Simulation summary

DFT-PBEsol run on zinc-blende CuCl [F-43m], started as R3m finished: density = 4.450 g/cm³, average distance from each atom to its closest neighbor = 2.289 angstrom, unit cell dimension a = 5.287 angstrom, min. NN distance for Cu = 2.289 angstrom; vs experiment: density 4.14 g/cm³ (nantokite, measured specific gravity), a = 5.406 Å (γ, cubic, 298 K)
PBE+D3(BJ) run on Ga2SeS [No. 187] finished: second-order elastic constant C33 = 41.25 GPa, second-order elastic constant C44 = 9.85 GPa, ν (Hill average) = 0.245
vdW-DF-cx run on WSSe [Cm] finished: electron effective mass m* = 0.50 m_0
DFT-PBE run on NaCuO (sodium copper oxide) [No. 139], (100) in-plane biaxial strain of -4.5% finished: unit-cell parameter c = 4.533 angstrom, density = 3.826 g/cm³, average distance from each atom to its closest neighbor = 1.992 angstrom, minimum first-shell distance around Cu = 1.844 angstrom, distance from copper to the furthest atom in its first coordination sphere = 1.848 angstrom, lattice strain perpendicular to the (100) planes = 3.760 %; vs experiment: unstrained NaCuO (I4/mmm): a = 8.87, c = 4.67 Å (diffraction)
MACE-MPA-0 (machine-learned potential) run on Ag-Pt-Cu compound AgPtCu6 [No. 187] (remark: without LO-TO splitting) finished: top zone-centre optical mode = 216 cm⁻¹
DFT-PBE run on In2GaAlSb4 (indium gallium aluminum antimonide) [No. 156], (11-20) in-plane biaxial strain of -1.2% finished: calculated VBM–CBM gap = 0.00 eV
DFT-PBEsol run on TiReS2Se2, 2D sheet finished: average distance from each atom to its closest neighbor = 2.411 angstrom, vertical distance between the top and bottom atoms = 3.196 angstrom, unit cell dimension a = 3.223 angstrom, b-axis length = 5.671 angstrom, mean bond length between the Ti site and its 6 nearest neighbours = 2.467 angstrom
DFT (LDA) run on AlLuO3 (aluminum lutetium oxide) [No. 156] (remark: doubtful) finished: hole effective mass (harmonic mean over directions) = 3.748 m_0
DFT-PBE run on RuIr [P-6m2] (remark: without LO-TO splitting) finished: top zone-centre optical mode = 217 cm⁻¹
DFT-PBE run on W [No. 229] finished: volume per atom = 16.1 Å^3/atom; vs experiment: volume 15.85 Å³/atom (diffraction)
PW91+SOC run on In2PAs [No. 115] (remark: doubtful: the gap is so narrow that the bands may be crossed or inverted) finished: calculated VBM–CBM gap = 0.02 eV
DFT-PBE run on Ru-Fe-Pd compound RuFe2Pd [No. 123] (remark: doubtful) finished: volume per atom = 13.8 Å^3/atom
MACE-MPA-0 (machine-learned potential) run on Sn2GeSiO8 [No. 35] finished: lowest zone-centre optic mode frequency (negative when imaginary) = 145.0 cm⁻¹
DFT (LDA) run on TiSiO4 [No. 65] (remark: without LO-TO splitting) finished: top zone-centre optical mode = 868 cm⁻¹
r²SCAN+D3(BJ) run on Mg-Au compound Mg3Au [No. 194], (0001) in-plane biaxial strain of -1.6% finished: D(E) averaged from about 0.2 eV below to about 0.2 eV above EF = 0.277 states/eV per atom
DFT-PBEsol run on TaZr2N3 (tantalum zirconium nitride) [No. 139], +4.5% [100] uniaxial strain, lateral dimensions fixed finished: calculated VBM–CBM gap = 0.00 eV